Calculated properties

* Ba₂FeNbO₆ (BFN) (P4/mmm), +0.8% isotropic strain within the (110) plane: CHGNet 0.3.0 (machine-learned potential) average volume per atom 14.1 A^3/atom
* LiNbO₃ (LN) (R3̄c), at a pressure of 16 GPa: revPBE calculated band gap 2.81 eV; vs experiment: LiNbO3 (R3c) at ambient pressure: band gap 3.95 eV (optical absorption)
* MoSn₃S₈ (R3̄m): PET-MAD-S 1.6 (machine-learned potential) elastic tensor component C44 25.84 GPa
* MgO (Fm-3m), at 5 GPa: DFT-HSE06 calculated band gap 6.79 eV; vs experiment: MgO (Fm-3m) at ambient pressure: band gap 7.8 eV (direct)